Simulation summary

Q: What does MACE-MPA-0+D3(BJ) (machine-learned potential) give for tetragonal PH4Br (P4/nmm, #129) (under +1.5% shear between [100] and [001])?
A: The minimum optical phonon frequency ω_min at the Γ point (imaginary modes negative) is 70.71 1/cm.

Task: estimate the PBEsol result for rhombohedral HfSH2 (R3m, #160).
Answer: minimum optical phonon frequency ω_min at the Γ point (imaginary modes negative) 249.0 1/cm

Q: What does r2SCAN give for orthorhombic Cu2HgGeSe2Te2 (Fmm2, #42) ((010) in-plane biaxial strain of -1.6%) (remark: without LO-TO splitting)?
A: The ω_max(Γ) is 250 1/cm.

Task: estimate the PBEsol result for Ti2MoAu (Fm-3m).
Answer: ρ(300 K) 23 μΩ cm

Task: estimate the PBEsol+D3(BJ) result for monoclinic SbS2 (C2/m, #12) (remark: without LO-TO splitting).
Answer: ω_max(Γ) 459 1/cm

Task: estimate the r2SCAN result for MgCu2In (P4/mmm).
Answer: mean atomic volume 16 A^3/atom

Q: What does HSE06 give for NbGe (P63/mmc)?
A: The calculated energy gap is 0.0 eV.

Task: estimate the HSE06 result for orthorhombic Zn3CdSe4 (Amm2, #38).
Answer: mean atomic volume 26 A^3/atom

Q: What does SOGGA give for hexagonal CsKPdGe2 (P-6m2, #187) (ε_biax = +2% in the (10-10) plane, all other strains zero)?
A: The strain energy Es is 8.357 meV/atom and the mean in-plane stress σ∥ (positive = tensile) is 1.618 GPa.

Q: What does MS-PBEl give for tetragonal Ca2PtNiN (P4/mmm, #123)?
A: The density of states within about 0.4 eV of the Fermi energy is 0.378 states/eV per atom.

Task: estimate the PET-OMat-S (machine-learned potential) result for monoclinic SrZnWO5 (C2/c, #15).
Answer: mean atomic volume 14 A^3/atom

Task: estimate the r2SCAN result for monoclinic KNa2Sc3Se6 (Cm, #8).
Answer: static relative permittivity 15

Q: What does PBEsol+D3 give for SrCa5P3At3 (Cm) (at 6 GPa)?
A: The calculated min. direct gap is 1.951 eV.

Task: estimate the r2SCAN result for tetragonal BaPtAl6 (P4/mmm, #123).
Answer: ρph(300 K) in the ab plane 11.36 μΩ cm, phonon resistivity ρph parallel to c at T = 300 K 27.80 μΩ cm, e-ph coupling constant 0.273 and mean free path le of conduction electrons at 300 K 14.49 nm

Q: What does LDA give for trigonal Mg2CdO3 (P-3m1, #164) ((10-10) in-plane biaxial strain of +1.6%)?
A: The calculated energy gap is 2.0 eV.

Q: What does HSE12s give for monoclinic Nb2O5 (C2/m, #12) (uniaxial [001] strain of +1%)?
A: The calculated energy gap is 4.3 eV.
When unstrained Nb2O5 (phase not stated) is measured, the band gap is 3.48 eV.

Q: What does OFR2 give for As3O4I (P4/mmm)?
A: The density of states within about 0.2 eV of the Fermi energy is 0.043 states/eV per atom.

Task: estimate the PBEsol result for rhombohedral GaSb (R-3m, #166).
Answer: density of states within about 0.2 eV of the Fermi energy 0.047 states/eV per atom, Voigt–Reuss–Hill shear modulus 28.68 GPa, Young's modulus E in the Hill approximation 72.22 GPa, total energy per atom referenced to the zinc-blende (B3) structure 74.32 meV/atom, Poisson's ratio (Hill) 0.259 and empirically predicted hardness HV 4.330 GPa
In experiments on GaSb (F-43m), the shear modulus is 34.2 GPa (isotropic average of measured elastic constants). In experiments on GaSb (cubic, F-43m), the Young's modulus is 76 GPa (298 K). In experiments on GaSb (sphalerite, F-43m), the Poisson's ratio is 0.3. In experiments on GaSb (zincblende, F-43m), the hardness is 450 kgf/mm².

Task: estimate the r2SCAN result for orthorhombic CsKPdCl4 (Pmmm, #47) ((001) in-plane biaxial strain of +3%).
Answer: maximum distance from Pd to its first-shell neighbors 2.325 Å and relative change in the (001) interplanar spacing -1.705 %

Q: What does B3LYP give for Ca2SnGeTe4 (P2/m)?
A: The calculated min. direct gap is 2.071 eV, the Voigt–Reuss–Hill shear modulus is 24.92 GPa, the Young's modulus E in the Hill approximation is 61.33 GPa, the Poisson's ratio (Hill) is 0.231, the polycrystalline longitudinal sound velocity is 3.813 km/s and the polycrystalline shear wave velocity is 2.256 km/s.

Q: What does HSE06 give for Ta8Ga (I4/mmm)?
A: The density of states within about 0.2 eV of the Fermi energy is 0.686 states/eV per atom.

Task: estimate the SevenNet-0 (machine-learned potential) result for trigonal Nb2W3Cr4 (P-3m1, #164).
Answer: Voigt–Reuss–Hill shear modulus 34.15 GPa, Young's modulus E in the Hill approximation 98.23 GPa, second-order elastic constant C11 309.2 GPa, second-order elastic constant C12 243.1 GPa, second-order elastic constant C13 238.9 GPa and second-order elastic constant C33 321.6 GPa

Task: estimate the HSE06 result for tetragonal BaAgIn6 (P4/mmm, #123) (remark: doubtful: the k-mesh, or the interpolation on it, may be too coarse).
Answer: density of states within about 0.2 eV of the Fermi energy 0.312 states/eV per atom

Q: What does PBEsol give for Ga2AlAsP4 (Amm2)?
A: The compression modulus is 49 GPa.